Simulation summary

According to RPBE, CdMgO6Zn4 in Cm has a calculated band gap E_g of 1.0 eV.

At the GGA-PBE level, Al7Ca3Ni2 in R-3m shows a volume of 19 A^3/atom.

According to GLLB-SC, ordered GeS0.5Se0.5 in Pmc2_1 has a calculated band gap E_g of 1.7 eV. In experiments on GeS0.5Se0.5 (alloy, Pnma), the band gap is 1.38 eV (polarised absorption and photoreflectance).

According to rev-vdW-DF2, ZnGeO2 in Cmc21 (at 3 GPa) has a volume of 12 A^3/atom.

At the mBJ level, B2NP in Pmm2 shows a reciprocal of the direction-averaged inverse hole effective mass of 0.567 m₀.

According to LDA, GeSb2Se4 in I-4m2 (remark: without LO-TO splitting) has a highest optical phonon frequency at Γ of 141 1/cm.

According to HSE06@PBE, Ge6S2Se3Te in Cm has a calculated band gap E_g of 0.3 eV.

At the r²SCAN level, NaS2V in C2/m (remark: doubtful: the cells may be in different spin or electronic states, so their differences needn't come from the stated change) shows a maximum atom-resolved spin moment of 1.743 μB.

At the GGA-PBEsol level, a sheet of SeTeW (ε_biax = -0.5% in plane) shows a ⟨d_NN⟩ of 2.588 Å, a vertical distance between the top and bottom atoms of 3.502 Å, a shortest Te nearest-neighbour distance of 2.697 Å and a maximum distance from Te to its first-shell neighbors of 2.697 Å.

At the GGA-PBEsol level, SnSi3 in Pmma shows a volume of 23 A^3/atom.

At the GGA-PBEsol level, GeMoSi3Ti3 in Pmm2 (+1.6% biaxial strain parallel to (100)) shows an electronic DOS in a window of about ±0.2 eV centered on the Fermi energy of 0.614 states/eV per atom, a strain energy per atom of 4.116 meV per atom and an average in-plane normal stress (+ tensile, − compressive) of 2.898 GPa.

At the PET-MAD-S 1.6 (machine-learned potential) level, ZnTe in P6422 shows an arithmetic mean of the Voigt and Reuss shear moduli of 30.56 GPa, an E_Hill of 77.05 GPa, a ΔE relative to the ZB phase of 164.7 meV per atom, a Poisson's ratio (Hill) of 0.261, a polycrystalline longitudinal sound velocity of 3.910 km/s and a transverse acoustic velocity v_T in polycrystalline form of 2.225 km/s. When ZnTe (F-43m) is measured, the shear modulus is 23.5 GPa, the Young's modulus is 61.1 GPa, the Poisson's ratio is 0.31 and the longitudinal speed of sound is 3.8 km/s (298 K).

At the GGA-PBEsol level, VZr in Pm-3m (uniaxial strain ∥ [001]: +2.4%) shows a density of 6.427 g/cm^3, a ⟨d_NN⟩ of 2.879 Å, a shortest V nearest-neighbour distance of 2.879 Å, a maximum distance from V to its first-shell neighbors of 2.879 Å and an average transverse strain of -0.889 %.

At the GGA-PBEsol level, HfNbO4 in P-4m2 shows an electronic DOS in a window of about ±0.2 eV centered on the Fermi energy of 0.645 states/eV per atom.

At the LDA level, AlAs2B in Cm shows an electronic DOS in a window of about ±0.4 eV centered on the Fermi energy of 0.151 states/eV per atom.

According to HSE, a sheet of CrBr3 (+1.5% biaxial strain in its plane) has a maximum atom-resolved spin moment of 3.001 μB.